Computed values

Calculations on a Cl-on-Te substitution (next to 3 Bi and 3 Sb) in BiSb₃Te₃ [C2/m] (1/18 substitution) with optB88-vdW (remark: doubtful: it includes the strain energy of another functional's geometry) yield a substitution energy of -0.9 eV.

Calculations on B₄C₄LiNa₃ [P-6m2] with DFT (PBEsol) yield an E_f of -0.1 eV atom⁻¹.

With LAK, we obtain for Ag₂In₂PdSc [I4/mmm] (remark: doubtful: it includes the strain energy of another functional's geometry) an energy of mixing ΔE_mix (reference states: In₂ScPd₃ and In₂ScAg₃, both in space group P4/mmm) of -16.34 meV per atom.

Calculations on an atomically thin sheet of CdCl2-type cobalt(II) chloride [R-3m] (number of layers: 3) with GW (G₀W₀@r2SCAN) yield a calculated band-gap energy of 4.3 eV. As measured, CoCl2 (R-3m) has a band gap of 3.9 eV (film, 1 layer, scanning tunnelling spectroscopy at low temperature).

Calculations on the (11-20) facet of O₈SiSrV₂ [P-3] (7.9 Å thick film) with PET-OMat-S (machine-learned potential) yield a surface formation energy of 2.0 J m-2.

Calculations on a (11-20) slab of Co₂IrNi (around 8 angstroms thick, outermost cobalt swapped out for rhodium) with DFT (PBEsol) yield a work function Φ of 4.8 eV.

With mBEEF, we obtain for the (100) facet of CdSe₄TeZn₄ [I-4m2] (8.2 Å thick film) an E_vac − E_CBM of 3.9 eV.

Calculations on a neutral As-on-Sb antisite in InAl4As4Sb [R3m] (40-atom cell, from the pure elements) with DFT (PBEsol) yield a formation energy E_f of -0.8 eV.

Calculations on the (110) facet of Ag₃La₅ [P4/mmm] (5.3 Å thick film) with DFT (r2SCAN) yield a work function Φ of 2.8 eV.

Calculations on NbSiTa [Fmmm] with PBEsol+DMFT yield a long-time d-shell moment in the paramagnet (maximum over sites) of 0.089 μB, a largest equal-time local magnetic moment of any d shell of 1.728 μB and a quasiparticle mass enhancement of 1.053.

With DFT (r2SCAN), we obtain for a neutral Cr monovacancy in Cr₄HfW [F-43m] (24-atom host supercell) a density of states within about 0.4 eV of the Fermi energy of 0.824 states/eV per atom.

Calculations on the (100) surface of AgCu2PSe4 [I-42m] (14.3 Å film) with DFT (r2SCAN) yield a surface formation energy of 0.4 J m-2.

With PET-OMat-S (machine-learned potential), we obtain for CrV₃W [C2/m] a Hill-averaged shear modulus G_H of 49.22 GPa, a Young's modulus (Voigt–Reuss–Hill average) of 136.9 GPa, a Poisson's ratio (Voigt–Reuss–Hill average) of 0.391, a longitudinal sound speed in the polycrystalline material of 5.372 km s⁻¹, a polycrystalline shear wave velocity of 2.275 km s⁻¹ and an elastic-constant Debye temperature T_D of 321.0 K.

Calculations on L10 RhTi with DFT (LDA) yield a density of states within about 0.4 eV of the Fermi energy of 1.190 states/eV per atom.

With HSEsol, we obtain for Sb substituting for Si (site 4 of 4) in Hf2PdNiSi4 [Pm] (1 in 16) a density of states within about 0.4 eV of the Fermi energy of 0.358 states/eV per atom.

Calculations on the (110) facet of Ta₂W [Cmcm] (9.4 Å thick film) with HISS yield a density of states within about 0.2 eV of the Fermi energy of 0.605 states/eV per atom.

With DFT (PBEsol), we obtain for N substituting for O (site 3 of 6) in ZnIn2VO6 [P1] (1 in 18) a substitution energy of 2.7 eV.

Calculations on the (10-10) facet of MgSc₂YZn₄ [R-3m] (6.8 Å thick film) with SG4 yield a density of states within about 0.2 eV of the Fermi energy of 0.878 states/eV per atom.

With DFT (PBEsol), we obtain for an atomically thin sheet of MnMoO₆Te an ionization potential of 5.8 eV.

With rMS-RPBEl, we obtain for a neutral Pt interstitial in Ti3Pt4Si4 [C2/m] (33-atom cell, from the pure elements) (remark: doubtful: it includes the strain energy of another functional's geometry) a formation energy E_f of 1.3 eV.

Calculations on ordered CdS₀.₂₅Se₀.₇₅ [C2/m] with DFT (LDA) (remark: doubtful) yield a density of states within about 0.4 eV of the Fermi energy of 0.325 states/eV per atom.

With hybrid DFT (HSE06), we obtain for a neutral Mg monovacancy in CaCuMg [P31m] (27-atom supercell, referenced to the pure elements) (remark: doubtful: it includes the strain energy of another functional's geometry) a formation energy E_f of 0.9 eV.

Calculations on Cu₂GaY₂ [C2/c] with DFT (LDA) yield a density of states within about 0.2 eV of the Fermi energy of 0.765 states/eV per atom.

With DFT (PBEsol), we obtain for the (100) facet of CoHfSi [I4/mmm] (3.7 Å thick film) a work function Φ of 4.5 eV.